Measurements on BaF2 (fluorite, Fm-3m) at ambient pressure find a smallest direct gap of 11.0 eV (single crystal, Γ15-Γ1 interband transition, above exciton peak, reflection spectra). HSE06 predicts that hexagonal BaF₂ (at 8 GPa) has a computed min. direct gap of 8.056 eV, a hole eff. mass (directional harmonic avg.) of 2.037 mₑ and an optical transition energy (median) of 15.55 eV. r2SCAN predicts that Na₂GeN₂ (space group C2/m, #12) has an electron effective mass m* of 0.32 mₑ. TM predicts that AlGeTaO6 (space group P42nm) (remark: doubtful: it includes the strain energy of another functional's geometry) has an E_form of -2.57 eV/atom. PBEsol gives SrCaBi6 (space group Amm2) a density ρ of 9.447 g/cm3, a nearest-neighbor distance averaged over all atoms of 3.437 angstrom, a unit-cell parameter a of 10.03 angstrom, a b-axis length of 6.973 angstrom and a c-axis length of 20.84 angstrom. GAM gives ScInSeTe₂ (space group R-3m, #166) (R-3m order with 33% unlike pairs) a computed band gap of 0.38 eV. PET-OMat-S (machine-learned potential) gives HfZr₂VN₄ (space group Cm, #8) (+1.5% uniaxial strain along [100]) an E_strain of 2.318 meV atom⁻¹ and a uniaxial stress (+ tensile, − compressive) of 4.408 GPa. PET-OMat-S (machine-learned potential) predicts that Co₃Ga₂In₂ (space group R-3m, #166) has a mean atomic volume of 15.3 Å³/atom. HSE06 gives Sr₂Al₂O₅ (space group P4/mmm, #123) an E_onset (α = 10 μm⁻¹) of 5.927 eV, a reflectance at 589 nm of 8.326 %, an optical constant n at 589 nm of 1.811, an optical extinction coefficient at a wavelength of 589 nm of 0.000, an optical constant n at 193 nm of 2.059 and an optical extinction coefficient at a wavelength of 193 nm of 0.261. In the lab, unstrained MgMoN2 (P63/mmc) shows a volume of 9.68 Å³/atom (298 K, diffraction). PBEsol gives MgMoN2 (space group P63/mmc) (+1.5% biaxial strain in the (0001) plane) a mean atomic volume of 9.8 Å³/atom. PBEsol predicts that y-Y₂Si₂O₇ (+2% biaxial strain in the (001) plane) (remark: doubtful) has a hole eff. mass (directional harmonic avg.) of 4.033 mₑ. PET-MAD-S 1.6 (machine-learned potential) gives Cu3AsTe4 (space group Pmn21) a mean atomic volume of 26.7 Å³/atom. r2SCAN predicts that LaAu₂CdGa₂ (space group P-3m1, #164) has a mean atomic volume of 21.1 Å³/atom. HSE06 predicts that calcite-type AlBO₃ has a computed min. direct gap of 8.074 eV and an optical transition energy (median) of 16.09 eV. HSE06 gives TaWSi4 (space group P4/nmm) a D(E) averaged from about 0.4 eV below to about 0.4 eV above EF of 0.162 states/eV per atom. When unstrained LiCrO2 (R-3m) is measured, the volume is 8.76 Å³/atom (diffraction). rigid-ion Morse (force field) gives LiCrO₂ (space group C2/m, #12) (+1.5% biaxial strain in the (001) plane) (remark: doubtful: it relaxed to a cell whose proportions differ from the given one's by over 8%) a mean atomic volume of 8.9 Å³/atom. LDA gives Al₂GaN₂As (space group I4mm, #107) a D(E) averaged from about 0.2 eV below to about 0.2 eV above EF of 0.190 states/eV per atom. PBEsol predicts that Al4GaP5 (space group I-4) (on the lattice of Al4GaAs5) has a bulk modulus K of 51 GPa. r2SCAN gives Ta2RuPt (space group Cmmm) (+0.8% uniaxial strain along [001]) a mean atomic volume of 16.1 Å³/atom. PET-OMat-S (machine-learned potential) predicts that AgAl₂AsSe₂ (space group I-4m2, #119) has a frequency of the lowest Γ-point optical mode (negative values denote imaginary frequencies) of 44.88 cm^-1. EV93 gives GaAlBP₃ (space group Imm2, #44) a hole eff. mass (directional harmonic avg.) of 0.309 mₑ. r2SCAN gives Mg₃Al₂O₆ (space group R3m, #160) an elastic constant C13 of 98.91 GPa, an elastic constant C33 of 296.6 GPa, an elastic constant C44 of 57.78 GPa, a Poisson's ratio (Hill) of 0.341, a longitudinal wave speed cL in a polycrystal of 8.762 km/s and a transverse elastic wave velocity in the polycrystal of 4.305 km/s. LDA predicts that BiSbTe₃ (space group Cc, #9) has a mean atomic volume of 32.3 Å³/atom. WC gives TaZnAl2 (space group I4/mmm) an E_form of -0.20 eV/atom. r2SCAN predicts that Re2CrMn3 (space group R-3m) has an E_form of 0.14 eV/atom.